DFT results

1. ZrNbMo2Cr4C4 [I4mm], at 5 GPa: HISS DOS within ~0.4 eV of E$_{F}$ 0.417 states/eV per atom
2. CeSF [P4/nmm], +0.75% biaxial strain in the (001) plane: PBEsol lattice parameter a 3.910 Å, unit-cell parameter c 6.851 Å, crystallographic density D$_{x}$ 6.062 g cm⁻³, mean NN distance 2.633 Å, shortest S–neighbor distance in the first coordination shell 2.834 Å, maximum distance from S to its first-shell neighbors 3.435 Å [experimental value: unstrained CeSF (P4/nmm): a = 3.992, c = 6.947 Å (diffraction); unstrained CeSF (tetragonal PbFCl type, P4/nmm): density = 5.67 g/cm³ (X-ray density)]
3. Au$_{3}$PSe$_{4}$ [Pmn2$_{1}$]: HSE06 calculated minimum direct band gap 0.765 eV
4. MoW$_{3}$Te$_{8}$ [Cm]: MACE-MPA-0 (machine-learned potential) (remark: doubtful: it includes the strain energy of another functional's geometry) formation energy per atom -0.17 eV/atom
5. Cs$_{2}$BaCd$_{2}$Se$_{4}$ [C2/m]: r2SCAN formation energy per atom -1.39 eV/atom
6. Mo$_{3}$VS$_{8}$ [P-6m2], P = 4.5 GPa: LDA magnetic moment per atom 0.00 μB/atom
7. hcp platinum: LDA atomic volume 14.8 Å3/atom [experimental value: Pt (Fm-3m): volume = 15.09 Å³/atom (diffraction)]
8. wurtzite-derived beta-copper(I) gallium oxide, -1.6% [001] uniaxial strain: CAM-B3LYP calculated VBM–CBM gap 4.49 eV [experimental value: unstrained CuGaO2 (Pna21): band gap = 1.47 eV (powder, diffuse reflectance absorption edge)]
9. Y2TiMoCSi2 [Cm]: r2SCAN average distance from the Ti site to its first coordination shell 2.038 Å
10. Na$_{4}$SeO$_{5}$ [I4]: r2SCAN formation energy per atom -1.48 eV/atom
11. YFeTl$_{5}$ [I4/mmm]: PBEsol+DMFT calculated VBM–CBM gap 0.00 eV
12. Zr$_{5}$In$_{2}$N$_{3}$ [R-3m]: r2SCAN formation energy per atom -1.39 eV/atom
13. Ag$_{3}$VSe$_{4}$ [Ima2]: r2SCAN DOS within ~0.4 eV of E$_{F}$ 0.404 states/eV per atom, spin polarisation in the vicinity of the Fermi level 27.05 %, largest atomic spin magnetic moment 1.063 Bohr magnetons
14. dichromium boride [I4/mcm]: PBEsol atomic volume 9.1 Å3/atom [experimental value: volume = 9.67 Å³/atom (diffraction)]
15. Se$_{7}$O$_{6}$F$_{30}$ [R-3]: r2SCAN+rVV10 CBM effective mass 1.75 m_e
16. MnCoFe2 [P4/mmm], +1.5% uniaxial strain along [001]: PBEsol+DMFT largest local d moment surviving at long times in the paramagnet 1.758 Bohr magnetons, max. d-shell μ$_{inst}$ 2.527 Bohr magnetons